crystal  symmetry  system  method  remark  result  expt.
Zn<sub>3</sub>STe<sub>2</sub>  P3m1, #156  Bi<sub>Te</sub> (site 2 of 2), dopant: Bi, 12.5%  HSE06  doubtful: a missing or small moment may come from starting with too little spin, or none  calculated widest gap near the Fermi level 0.470 eV; calculated gap between filled and empty levels 0.000 eV; net spin moment of the cell 0.000 μB; largest spin moment on one atom 0.000 μB  -
AlOCl  Pmmn  N substituting for O, 1 in 8  PBE0@PBE  -  calculated widest gap near the Fermi level 4.747 eV; calculated gap between filled and empty levels 3.156 eV; net spin moment of the cell 1 μB; largest spin moment on one atom 0.242 μB  -
Sn2SSe3  P3m1  neutral S-on-Se antisite (site 1 of 3), 24-atom cell  LDA  -  calculated widest gap near the Fermi level 0.469 eV; calculated gap between filled and empty levels 0.469 eV  -
ordered Si<sub>0.125</sub>Ge<sub>0.875</sub>  P-42m, #111  with -1.5% equibiaxial strain applied parallel to (001)  r2SCAN  -  calculated widest gap near the Fermi level 0.326 eV; calculated gap between filled and empty levels 0.326 eV  -
ordered AlAs<sub>0.875</sub>Sb<sub>0.125</sub>  C2, #5  neutral Al<sub>As</sub> (site 1 of 4), 32-atom simulation cell  HSE06  doubtful: the moment doesn't fit the electron count, so bands are partly filled on this k-mesh  calculated widest gap near the Fermi level 0.320 eV; calculated gap between filled and empty levels 0.000 eV; net spin moment of the cell 1 μB; largest spin moment on one atom 0.080 μB  -
Al2AsP  P-4m2  Se substituting for P, 1 in 8  r2SCAN+SOC  -  calculated widest gap near the Fermi level 1.657 eV; calculated gap between filled and empty levels 0.000 eV  -
BN  -  sheet  PBE0+D4  -  calculated widest gap near the Fermi level 6.294 eV; calculated gap between filled and empty levels 6.294 eV  -
MgHgZn<sub>3</sub>S<sub>5</sub>  Cm, #8  neutral V<sub>Zn</sub> (site 3 of 3), 30-atom simulation cell  HSE06  doubtful: the moment doesn't fit the electron count, so bands are partly filled on this k-mesh  calculated widest gap near the Fermi level 1.913 eV; calculated gap between filled and empty levels 0.000 eV; net spin moment of the cell 1 μB; largest spin moment on one atom 0.345 μB  -
ordered W<sub>0.25</sub>Mo<sub>0.75</sub>S<sub>2</sub>  Pmm2, #25  -  LDA  -  calculated widest gap near the Fermi level 0.721 eV; calculated gap between filled and empty levels 0.721 eV  -
copper diphosphide  P2<sub>1</sub>/c, #14  -  PBEsol  -  calculated widest gap near the Fermi level 0.798 eV; calculated gap between filled and empty levels 0.798 eV  band gap = 1.51 eV (optical absorption edge at room temperature)
BiSbTe<sub>3</sub>  C2/m, #12  neutral V<sub>Bi</sub>, 30-atom simulation cell  r2SCAN  -  calculated widest gap near the Fermi level 0.219 eV; calculated gap between filled and empty levels 0.000 eV  -
zinc-blende InSb  F-43m  neutral Sb vacancy, 32-atom cell  PBE  -  calculated widest gap near the Fermi level 0.216 eV; calculated gap between filled and empty levels 0.000 eV  undoped InSb (F-43m): band gap = 0.16 eV
ordered Sn<sub>0.5</sub>Ge<sub>0.5</sub>S<sub>2</sub>  P3m1, #156  neutral Sn<sub>Ge</sub>, 24-atom simulation cell  r2SCAN+D3(BJ)  -  calculated widest gap near the Fermi level 1.054 eV; calculated gap between filled and empty levels 1.054 eV  -
titanium trisulfide  P2<sub>1</sub>/m, #11  -  GFN1-xTB (tight binding)  doubtful: it relaxed to a cell whose proportions differ from the given one's by over 8%  calculated widest gap near the Fermi level 0.614 eV; calculated gap between filled and empty levels 0.614 eV  band gap = 0.9 eV (77 K, photocurrent spectroscopy)
CdMgSSe  P3m1, #156  In<sub>Cd</sub>, 1 of 9 replaced  PBE  doubtful: the moment doesn't fit the electron count, so bands are partly filled on this k-mesh  calculated widest gap near the Fermi level 1.356 eV; calculated gap between filled and empty levels 0.000 eV  -
cubic tungsten(VI) oxide  -  -  LDA  -  calculated widest gap near the Fermi level 0.507 eV; calculated gap between filled and empty levels 0.507 eV  WO3 (P21/c): band gap = 2.6 eV (n-type)